DFT results

Task: estimate the HSE06+D3(BJ) result for I6Na2Pt (R-3) (+1.5% [11-20] uniaxial strain).
Answer: volume 32.7 Å³/atom

Task: estimate the r²SCAN+D3(BJ)-ATM result for wurtzite gallium(III) phosphide (-1.5% (10-10) biaxial strain).
Answer: volume 19.6 Å³/atom
Experimentally, unstrained GaP (F-43m) has a volume of 20.24 Å³/atom (diffraction).

Q: What does r²SCAN+rVV10 give for NiRhRu (I4mm)?
A: The volume is 12.5 Å³/atom.

Q: What does r²SCAN give for CdHfZn (I4mm)?
A: The volume is 18.6 Å³/atom.

Q: What does r²SCAN give for CaLaMg4 (Immm)?
A: The volume is 29.2 Å³/atom.

Task: estimate the rev-vdW-DF2 result for BaLaZn4 (P6/mmm).
Answer: volume 25.0 Å³/atom

Task: estimate the WC result for BiKO6Y2 (R3) (pressurized to 8 GPa).
Answer: volume 14.5 Å³/atom

Task: estimate the rigid-ion Morse (force field) result for MgO4Sr3 (Cmmm).
Answer: volume 15.2 Å³/atom

Task: estimate the LDA result for CuPt-ordered Ga2AsSb (R3m).
Answer: volume 24.8 Å³/atom

Q: What does r²SCAN give for BrCaCl2SbSr2 (P4/mmm)?
A: The volume is 34.8 Å³/atom.

Task: estimate the r²SCAN+SOC result for NScZr2 (Cmmm).
Answer: volume 18.3 Å³/atom

Q: What does PET-MAD-S 1.6+D3(BJ) (machine-learned potential) give for CaCdSi (F-43m)?
A: The volume is 24.1 Å³/atom.

Q: What does PBEsol give for ordered Si0.125Ge0.875 (R3)?
A: The volume is 20.4 Å³/atom.

Task: estimate the rVV10 result for AsCa2PS6 (R3) (-0.5% (0001) biaxial strain).
Answer: volume 24.3 Å³/atom

Q: What does r²SCAN give for Ga7P4Sb3 (R3m)?
A: The volume is 23.8 Å³/atom.

Q: What does PET-OMat-S (machine-learned potential) give for Hf2Pt2Sr (I4/mmm)?
A: The volume is 23.8 Å³/atom.

Q: What does r²SCAN give for CN4Zr5 (P-6m2)?
A: The volume is 12.6 Å³/atom.

Task: estimate the HSE06 result for MoCu3 (Pm-3m) (remark: not the ground state; doubtful).
Answer: volume 13.7 Å³/atom

Q: What does r²SCAN give for scandium disilicide (ScSi2) (Cmcm)?
A: The volume is 16.8 Å³/atom.
As measured, ScSi2 (P6/mmm) has a volume of 15.02 Å³/atom (diffraction).

Task: estimate the r²SCAN+D3(BJ) result for O6OsSr2 (P-3).
Answer: volume 12.5 Å³/atom

Q: What does r²SCAN+D3(BJ) give for BiGaO6W (P312)?
A: The volume is 12.6 Å³/atom.

Q: What does optPBE-vdW give for AgPdZr4 (Cmmm)?
A: The volume is 20.9 Å³/atom.

Task: estimate the r²SCAN result for GaZnZr6 (P-6m2).
Answer: volume 20.6 Å³/atom

Q: What does SevenNet-l3i5 (machine-learned potential) give for lead metastannate (PbSnO3) (Pnma)?
A: The volume is 14.1 Å³/atom.
Measurements on PbSnO3 (Fd-3m) find a volume of 15.39 Å³/atom (diffraction).